DFT results

formula & symmetry & theory & volume [Å3/atom] & measured \\
\hline
orthorhombic AuF2 & Cmce, orthorhombic & r²SCAN+D3(BJ) & 15.1 & - \\
AuRhGeSeS3 & C2/m & MACE-MPA-0 (machine-learned potential) & 19.9 & - \\
orthorhombic CsTlK2S2 & Pmn2_1, orthorhombic & SevenNet-l3i5 (machine-learned potential) & 34.3 & - \\
orthorhombic Ca2BiSbSe4F2 & Imma, orthorhombic & SevenNet-l3i5+D3(BJ) (machine-learned potential) & 22.8 & - \\
Ir2PdGa3 & P4/mmm & PET-OMat-S (machine-learned potential) & 14.6 & - \\
monoclinic AgCu4 & C2/m, monoclinic & MACE-MPA-0 (machine-learned potential) & 13.3 & - \\
orthorhombic LaLuCr2CSi2 & Cmcm, orthorhombic & HSE06 & 16.8 & - \\
tetragonal Nb3WCo2 & P4/mmm, tetragonal & r²SCAN & 15.5 & - \\
Ti4InSnC2 & P-6m2 & PET-MAD-S 1.6 (machine-learned potential) & 15.0 & - \\
tetragonal Nb2Se & P4/nmm, tetragonal & HSE06+D3(BJ) & 17.2 & Nb2Se (C2/m): volume 18.51 Å³/atom (diffraction) \\
monoclinic Hf3Ta2AlC2 & Cm, monoclinic & MACE-MPA-0 (machine-learned potential) & 16.2 & - \\
hexagonal YPtSn & P-62m, hexagonal & r²SCAN & 21.6 & - \\
monoclinic AlInGa2P3Sb & Pm, monoclinic & PET-OMat-S (machine-learned potential) & 24.3 & - \\
orthorhombic MoNiGe & Pnma, orthorhombic & r²SCAN & 13.4 & - \\
Ca2MgS3 & Immm & r²SCAN+D3(BJ) & 20.9 & - \\
monoclinic Na4GaI5 & C2/m, monoclinic & LDA & 31.5 & - \\